DFT results

| compound | symmetry | method | volume [Å³ per atom] | experiment |
|---|---|---|---|---|
| NiCoS2 | P-3m1, trigonal | MACE-MPA-0 (machine-learned potential) | 13.1 | - |
| alpha-quartz SiO2 | P3221, trigonal | SevenNet-l3i5+D3(BJ) (machine-learned potential) | 12.6 | volume = 12.57 Å³/atom (diffraction) |
| YNiSb | F-43m | DFT-PBEsol | 20.5 | volume = 20.96 Å³/atom (diffraction) |
| InSbSeTe2 | R3m | PET-OMat-S+D3(BJ) (machine-learned potential) | 29.1 | - |
| BaPbSn2O6 | I-42m | PET-OMat-S (machine-learned potential) | 14.4 | - |
| HfTiZr2O8 | C222 | PBE+U | 13.8 | - |
| MgSn3Ge2Si2N8 | P1, triclinic | DFT-PBE | 13.3 | - |
| MgCuAl2 | Cmcm | PET-MAD-S 1.6 (machine-learned potential) | 16.2 | volume = 16.55 Å³/atom (diffraction) |